Calculated properties

Compound & Symmetry & Case & Theory & Volume per atom [Å3/atom] & experimental value \\
\hline
SnPd2La2 & P4/mbm, No. 127 & - & r²SCAN & 24.8 & - \\
OsCu2Na3O6 & P-1, No. 2 & - & r²SCAN & 10.9 & - \\
ferruccite (sodium borofluoride) & Cmcm, No. 63 & - & HSE & 12.3 & volume 12.11 Å³/atom (diffraction) \\
BeWB4 & P-6m2, No. 187 & - & r²SCAN & 8.0 & - \\
YPt2Tl & Pmma & - & r²SCAN & 21.6 & - \\
ilmenite-type sodium metaniobate & - & - & r²SCAN & 12.8 & volume 12.83 Å³/atom (diffraction) \\
PtPb4 & P4/nbm & - & GGA-PBE & 28.5 & volume 26.55 Å³/atom (diffraction) \\
tetragonal AgTmTe2 & - & - & r2SCAN+rVV10 & 28.4 & - \\
WCrGaO6 & P42nm, No. 102 & - & r2SCAN+U & 10.4 & - \\
TmCuS2 & Pnma & - & r²SCAN & 20.0 & volume 20.40 Å³/atom (diffraction) \\
NiRb2P2 & Cmcm, No. 63 & - & r2SCAN+rVV10 & 26.2 & - \\
Mo2NH & P63/mmc, No. 194 & nonmagnetic calculation & r²SCAN & 9.3 & - \\
OsO2 (osmium(IV) oxide) & P-31m, No. 162 & - & GGA-PBEsol & 10.3 & OsO2 (P42/mnm): volume 10.75 Å³/atom (diffraction) \\
Ti2B2N & R-3m & - & GGA-PBE & 9.0 & - \\
HfTi2N3Cl3 & Pmmn & - & r²SCAN & 18.4 & - \\
Fe2NdSiC & Cmcm, No. 63 & - & GGA-PBE & 14.0 & - \\
SrTaO2N & P-1 & - & HSE & 14.3 & - \\
CeTa3O9 & Pmmm & - & r²SCAN & 14.0 & CeTa3O9 (C2/m): volume 12.00 Å³/atom (diffraction) \\
YOBr (yttrium oxide bromide) & P4/nmm, No. 129 & - & vdW-DF3-opt2 & 19.9 & - \\
Pt2IrTmB & P4mm, No. 99 & - & GGA-PBE & 15.6 & - \\
LiAlTe2 (lithium aluminum ditelluride) & P3m1, No. 156 & - & r²SCAN & 30.4 & - \\
TaO2Cl (tantalum dioxide chloride) & P21/m, No. 11 & - & r2SCAN+rVV10 & 18.0 & - \\
Mn2Cu3O5F & Cm, No. 8 & - & r2SCAN+rVV10 & 10.6 & - \\
Sn2ZnNa2S6 & Fdd2, No. 43 & - & r2SCAN+rVV10 & 25.1 & volume 25.28 Å³/atom (293 K, diffraction) \\
GaTiSc & P63/mmc, No. 194 & - & GGA-PBE & 18.5 & - \\
Ce4AuN4Br3 & P4mm & - & r²SCAN & 20.3 & - \\
CsCuCrF6 & P41 & - & r²SCAN & 15.3 & - \\
HgLi2O2 & Fddd, No. 70 & - & r²SCAN & 11.5 & - \\
NaPt2RhO6 & R3 & - & r²SCAN & 13.9 & - \\
TaTe2Br6 & C2/m, No. 12 & - & r²SCAN & 39.9 & TaTe2Br6 (P-1): volume 32.77 Å³/atom (diffraction) \\
GaPdCsSe3 & Cmcm, No. 63 & - & r²SCAN & 34.9 & - \\
HfTl2O3 & Cmcm, No. 63 & - & r2SCAN+rVV10 & 18.2 & - \\